In4CuO7 [No. 12] was studied in HSE12s, where its calculated energy band gap equals 0.00 eV.
Within PBE0, CdMnSe2 [Cm] is found to have a calculated energy band gap of 2.83 eV.
Within PBEsol+U, MnGe3SSe3 [No. 8] (remark: not the ground state) is found to have a calculated energy band gap of 0.23 eV.
Within HSE06 hybrid DFT, AlCo [Pnma] is found to have a calculated energy band gap of 0.00 eV. Measurements on AlCo (Pm-3m) find a band gap of 0 eV (metallic, no gap).
CO2 [No. 62] was studied in DD-RSH-CAM, where its calculated energy band gap equals 12.48 eV.
Within r2SCAN meta-GGA, BaNbAs2O8 [No. 164] is found to have a calculated energy band gap of 0.00 eV.
Cr6IrRh [Pm-3] was studied in r2SCAN meta-GGA, where its calculated energy band gap equals 0.00 eV.
Within DFT (PBEsol), In3Ga4Sb6As [Cm] is found to have a calculated energy band gap of 0.00 eV.
MgLi2GeS4 [No. 121] was studied in DD-r2SCANH, where its calculated energy band gap equals 4.56 eV.
Within HSE06+D3, LaFCl2 [No. 194] (+0.8% isotropic strain within the (0001) plane) (remark: doubtful: two programs disagree under rev-vdW-DF2) is found to have a calculated energy band gap of 6.02 eV.
BaCdCu2P2 [P-3m1] (on the lattice of BaMgCu2P2) was studied in DFT (PBEsol), where its calculated energy band gap equals 0.00 eV.
Fe6CSi2 [No. 189] (treated as non-magnetic) was studied in DFT (PBEsol), where its calculated energy band gap equals 0.00 eV.
Pb7Bi2 [No. 162] (-0.8% isotropic strain within the (0001) plane) was studied in HSE06 hybrid DFT, where its calculated energy band gap equals 0.00 eV.
C10H6N2O4 [No. 2] (at p = 3 GPa) was studied in HSE06+D3(BJ), where its calculated energy band gap equals 2.77 eV.
Within HSE06 hybrid DFT, anti-B-sesquioxide-type Mg3N2 [No. 12] is found to have a calculated energy band gap of 2.70 eV. Experiment gives Mg3N2 (Ia-3) a band gap of 2.8 eV.
tetragonal CsReO4 [No. 141] (at p = 2 GPa) was studied in r2SCAN0, where its calculated energy band gap equals 6.74 eV.
Na2AlBSe4 [No. 82] was studied in HSE06 hybrid DFT, where its calculated energy band gap equals 3.70 eV.
Within HSE06 hybrid DFT, NbTiMoTe6 [No. 156] is found to have a calculated energy band gap of 0.00 eV.
Within HSE06 hybrid DFT, CoWF6 [R-3] is found to have a calculated energy band gap of 1.85 eV.
CoCu3C6N6 [P-31m] (on the lattice of CoAg3C6N6) was studied in HSE06 hybrid DFT, where its calculated energy band gap equals 3.89 eV.
Ni2In3 [P-3m1] (-1.5% uniaxial strain along [11-20]) was studied in r2SCAN meta-GGA, where its calculated energy band gap equals 0.00 eV.
BaAg2As2 [No. 139] (+1.6% [001] uniaxial strain) was studied in r2SCAN meta-GGA, where its calculated energy band gap equals 0.00 eV.
Within PBEsol+SOC, MoCoFe2 [P4/mmm] is found to have a calculated energy band gap of 0.00 eV.
Within HSE06 hybrid DFT, UV2 [No. 227] is found to have a calculated energy band gap of 0.00 eV.
Within ωB97X, C6H6In2F2O4 [No. 2] is found to have a calculated energy band gap of 9.36 eV.
Within DFT (PBEsol), HfAl3C2N2 [No. 12] is found to have a calculated energy band gap of 0.00 eV.
Hf2TiCrN4 [Pmm2] (+1.6% biaxial strain in the (100) plane) was studied in HSE06 hybrid DFT, where its calculated energy band gap equals 0.00 eV.
IrNi3Au6Al2 [No. 156] was studied in HSE06 hybrid DFT, where its calculated energy band gap equals 0.00 eV.
KAsHf2O6 [Amm2] was studied in PBE0@PBE, where its calculated energy band gap equals 5.78 eV.
Ni3Ir2Co5 [No. 156] was studied in v2-sregTM, where its calculated energy band gap equals 0.00 eV.
LiHF2 [No. 166] was studied in DFT-LDA, where its calculated energy band gap equals 8.17 eV.
Within HSE06 hybrid DFT, Cu2CdSiS4 [No. 39] is found to have a calculated energy band gap of 0.00 eV. Experiment gives Cu2CdSiS4 (wurtz-stannite, Pmn21) a band gap of 2.45 eV (300 K, indirect).